Computed values

compound	symmetry	case	functional	smallest direct energy gap from single-shot GW with r²SCAN orbitals and eigenvalues [eV]	smallest vertical gap minus band gap by single-shot GW on r2SCAN orbitals [eV]	measured
Cs2ZrF6	P-3m1	-	G0W0 from r2SCAN	11.51	0.00	-
RbBePO4	Pna2_1, No. 33	-	G0W0 from r2SCAN	8.72	0.00	-
CaSiN2	I-42d, No. 122	start: r²SCAN	G0W0 from r2SCAN	6.39	0.24	CaSiN2 (Pbca): optical gap 4.5 eV (at an unstated temperature, by diffuse reflectance)
GeTa2O6	Pmn2_1, No. 31	start: r²SCAN	G0W0 from r2SCAN	2.79	0.03	-